Simulation summary

tetragonal TiNb7 (I4/mmm, tetragonal) by DFT (r2SCAN) => cell volume per atom 17.9 Å^3/atom
tetragonal LiAgHgBr4 (I-4, tetragonal) by DFT (PBEsol) => cell volume per atom 29.4 Å^3/atom
monoclinic Ca4Sn2S3O5 (Pm, monoclinic) by DFT (PBEsol) => cell volume per atom 17.2 Å^3/atom
hexagonal La3RhAg2In3 (P-62m, hexagonal) by PET-OMAD-S (machine-learned potential) => cell volume per atom 24.2 Å^3/atom
monoclinic Ba2SrCaSe4 (P2/m, monoclinic) by DFT (PBEsol) => cell volume per atom 31.2 Å^3/atom
tetragonal Pb2TiSnO6 (I4mm, tetragonal) by DFT (PBEsol) => cell volume per atom 12.9 Å^3/atom
cubic Rb2CoF6 (Fm-3m, cubic) by DFT (r2SCAN) => cell volume per atom 17.0 Å^3/atom [experiment: volume = 16.82 Å³/atom (diffraction)]
rhombohedral Y4Ag2InGa (R-3m, rhombohedral) by r²SCAN+D3(BJ)-ATM => cell volume per atom 24.1 Å^3/atom
monoclinic AgCuAuI4 (C2, monoclinic) by GFN1-xTB (tight binding) => cell volume per atom 33.4 Å^3/atom
monoclinic HfZr5C3O2 (Cm, monoclinic) by DFT (PBEsol) => cell volume per atom 13.3 Å^3/atom
Mg2SiGePAs3 (P1) by PET-OMAD-S (machine-learned potential) => cell volume per atom 23.3 Å^3/atom
orthorhombic VFe2Sn3 (Cmmm, orthorhombic) by DFT (r2SCAN) => cell volume per atom 19.2 Å^3/atom
Fe12GaSn (P2/m) by PET-OMat-S (machine-learned potential) => cell volume per atom 12.3 Å^3/atom
Ru3Al2Si (P2/m) by DFT (PBEsol) => cell volume per atom 12.8 Å^3/atom
LiScZrCoCu2Al3 (Pm) by PET-OMat-S (machine-learned potential) => cell volume per atom 15.9 Å^3/atom
Pt3PdNi2Si6 (Pmm2) by DFT (r2SCAN) => cell volume per atom 13.5 Å^3/atom
La3Pt4Ga4 (Immm) by PET-MAD-S 1.6 (machine-learned potential) => cell volume per atom 21.4 Å^3/atom
tetragonal Ti4WCo3 (P4/mmm, tetragonal) by DFT (PBEsol) => cell volume per atom 13.4 Å^3/atom
orthorhombic MgHg2Se3 (Imm2, orthorhombic) by SevenNet-0 (machine-learned potential) => cell volume per atom 29.6 Å^3/atom
triclinic CdHg5O6 (P-1, triclinic) by SevenNet-0+D3(BJ) (machine-learned potential) => cell volume per atom 16.0 Å^3/atom
monoclinic Zn4Sn3SiP8 (C2, monoclinic) by DFT (r2SCAN) => cell volume per atom 21.6 Å^3/atom
HgTeCl (P-1) by r²SCAN+D3(BJ)+SOC => cell volume per atom 31.2 Å^3/atom
hexagonal La3PdGa3Ge2 (P-62m, hexagonal) by DFT (PBEsol) => cell volume per atom 21.9 Å^3/atom
rhombohedral CrSb3S8 (R-3m, rhombohedral) by rVV10 => cell volume per atom 23.0 Å^3/atom
monoclinic Ca2PtAu (P2_1/m, monoclinic) by DFT (PBEsol) => cell volume per atom 23.2 Å^3/atom
δ-WN (P-6m2) by DFT (r2SCAN) => cell volume per atom 10.2 Å^3/atom [experiment: volume = 10.23 Å³/atom (diffraction)]
monoclinic Ba4ZnHgO6 (Cc, monoclinic) by DFT (r2SCAN) => cell volume per atom 18.4 Å^3/atom
monoclinic NaLiMgZrSe4 (P2/m, monoclinic) by Hartree-Fock => cell volume per atom 23.6 Å^3/atom
Zr2AlN (R-3m) by DFT (PBEsol) => cell volume per atom 16.1 Å^3/atom
tetragonal B5N4P (I-4, tetragonal) by DFT (PBEsol) => cell volume per atom 6.9 Å^3/atom
BaCa2Ni3Sn3Ge6 (Fmm2) by DFT (r2SCAN) => cell volume per atom 20.7 Å^3/atom
tetragonal MgNbZn2 (P4/mmm, tetragonal) by DFT (r2SCAN) => cell volume per atom 16.2 Å^3/atom